DFT results

At the optB86b-vdW level, a B20 cobalt monosilicide(001) slab (6.6 Å slab) shows a work function φ of 4.75 eV. In experiments on CoSi (P213), the work function is 4.87 eV (polycrystal).
At the rev-vdW-DF2 level, a monoclinic MoW2Si6(100) slab [C2/m] (5.9 Å slab) shows a work function φ of 5.12 eV.
At the r2SCAN level, the (010) surface of TiMoPt2Ni2 [Cm] (4.1 Å film) shows a work function φ of 4.55 eV.
According to PBE, a trigonal WNb2CN2(11-20) slab [P3m1] (7.4 Å slab) has a work function φ of 4.20 eV.
According to rev-vdW-DF2, a monoclinic NiPdSi2(001) slab [P21/m] (5.8 Å slab) has a work function φ of 4.77 eV.
At the PBE level, a 2D slab of Sb4PTe5 (closely spaced dopants) (remark: doubtful) shows a work function φ of 5.11 eV.
According to PBE, a tetragonal In4K(100) slab [I4/mmm] (9.9 Å slab) has a work function φ of 3.48 eV.
At the LDA level, a sheet of VSSe [P3m1] (3 layers) (remark: doubtful) shows a work function φ of 5.08 eV.
At the PBEsol level, the (11-20) surface of TlBiSe2 [R-3m] (10.8 Å film) shows a work function φ of 4.43 eV. Experiment gives TlBiSe2 (R-3m) a work function of 4.7 eV ((001) face, 300 K, He I photoemission with sample bias).
At the AM05 level, a thin film exposing the (100) face of tungsten monophosphide (WP) (ca. 9 Å thick, outermost phosphorus exchanged for antimony) shows a work function φ of 4.67 eV.
At the PBE level, a tetragonal Ti2ZrN3(110) slab [I4/mmm] (6.5 Å slab) shows a work function φ of 2.39 eV.
At the r2SCAN level, an orthorhombic Mo2WTa3(010) slab [Amm2] (4.8 Å slab) shows a work function φ of 3.82 eV.
According to rVV10, a FeB-type hafnium monosilicide(100) slab (6.9 Å slab) has a work function φ of 3.30 eV.
At the LDA level, a monoclinic GeSi4C(010) slab [Cm] (5.4 Å slab) shows a work function φ of 5.10 eV.
According to WC, a fct iron platinum(110) slab (9.5 Å slab) has a work function φ of 4.81 eV.
At the HSE03 level, Bi replacing Sn (Bi_Sn) in a sheet of stannic selenide (SnSe2) (25% Bi-doped) shows a work function φ of 5.99 eV.